Task: estimate the r²SCAN result for CoSc3N [Pm-3m].
Answer: mean atomic volume 16.6 A^3/atom

Q: What does r²SCAN+SOC give for CaYRh2 [Fm-3m]?
A: The mean atomic volume is 19.6 A^3/atom.

Task: estimate the r²SCAN+SOC result for Zr3Mo [P4/nmm].
Answer: mean atomic volume 21.0 A^3/atom

Q: What does PBEsol give for VRuPtAu [Pmmm]?
A: The mean atomic volume is 14.5 A^3/atom.

Task: estimate the r²SCAN result for YTeH [P-6m2].
Answer: mean atomic volume 19.6 A^3/atom

Task: estimate the r²SCAN+SOC result for TiRuC [Pmn21].
Answer: mean atomic volume 11.9 A^3/atom

Task: estimate the r²SCAN result for lithium thiophosphate [P-43m].
Answer: mean atomic volume 19.6 A^3/atom

Q: What does r²SCAN give for strontium hexafluorotitanate [Fm-3m]?
A: The mean atomic volume is 19.7 A^3/atom.

Q: What does SCAN+rVV10 give for Cs2AgBiCl6 double perovskite [Fm-3m]?
A: The mean atomic volume is 30.7 A^3/atom.
When Cs2AgBiCl6 (Fm-3m) is measured, the volume is 31.43 Å³/atom (293 K, diffraction).

Task: estimate the vdW-DF2 result for Cs2RuClBr5 [I4mm].
Answer: mean atomic volume 33.8 A^3/atom

Task: estimate the r²SCAN result for SrNiF6 [R-3m] (-4.5% biaxial strain in the (11-20) plane).
Answer: mean atomic volume 11.5 A^3/atom
When unstrained SrNiF6 (R-3m) is measured, the volume is 12.02 Å³/atom (diffraction).

Q: What does HSE06 give for Ti2AgAl3 [P3m1]?
A: The mean atomic volume is 16.8 A^3/atom.

Q: What does PBEsol give for LiMgSeCl [R3m]?
A: The mean atomic volume is 24.1 A^3/atom.

Q: What does rVV10 give for BSeF [Amm2]?
A: The mean atomic volume is 19.4 A^3/atom.

Task: estimate the PBEsol result for BaCa8As5P [P1].
Answer: mean atomic volume 28.7 A^3/atom

Task: estimate the OFR2 result for Co3Al [Fm-3m].
Answer: mean atomic volume 11.0 A^3/atom

Q: What does HISS give for ordered GaInTe0.5S1.5Se [P1]?
A: The mean atomic volume is 27.0 A^3/atom.

Task: estimate the PET-MAD-S 1.6 (machine-learned potential) result for Hf2N2Se [P-3m1].
Answer: mean atomic volume 15.0 A^3/atom

Task: estimate the rVV10 result for SiTe2 [C2/c] (remark: doubtful: it relaxed to a cell whose proportions differ from the given one's by over 8%).
Answer: mean atomic volume 34.7 A^3/atom

Q: What does PBEsol give for LaAu2ZnGa [I-4m2]?
A: The mean atomic volume is 20.5 A^3/atom.

Q: What does PET-OMat-S (machine-learned potential) give for SrPb2Te3 [Immm]?
A: The mean atomic volume is 36.4 A^3/atom.

Task: estimate the HSE12 result for Nb2Ni [I4/mcm].
Answer: mean atomic volume 15.4 A^3/atom

Task: estimate the SCAN+rVV10 result for HfTeH2 [R-3m].
Answer: mean atomic volume 14.4 A^3/atom

Q: What does r²SCAN-L give for ZrTiNiSi3 [Amm2]?
A: The mean atomic volume is 15.2 A^3/atom.

Task: estimate the HSE06 result for Hf4NbMoC6 [C2/m].
Answer: mean atomic volume 11.8 A^3/atom

Task: estimate the HSE06 result for KHg2BSe2S2 [Pmn21].
Answer: mean atomic volume 24.1 A^3/atom

Q: What does rev-vdW-DF2 give for YZr2N3 [I4/mmm]?
A: The mean atomic volume is 12.7 A^3/atom.

Q: What does r²SCAN give for GaBAsSb [P3m1]?
A: The mean atomic volume is 20.7 A^3/atom.

Task: estimate the PET-OMat-S+D3(BJ) (machine-learned potential) result for K2ZrH6 [P-62m].
Answer: mean atomic volume 12.5 A^3/atom

Task: estimate the Stillinger-Weber (force field) result for ordered CdSe0.5Te0.5 [Pmc21].
Answer: mean atomic volume 30.7 A^3/atom

Task: estimate the rMS-RPBEl result for ScInZr2C4 [Cmmm].
Answer: mean atomic volume 13.3 A^3/atom

Task: estimate the HSE06+D3(BJ) result for HfSn2S6 [R-3] (at 2 GPa).
Answer: mean atomic volume 20.9 A^3/atom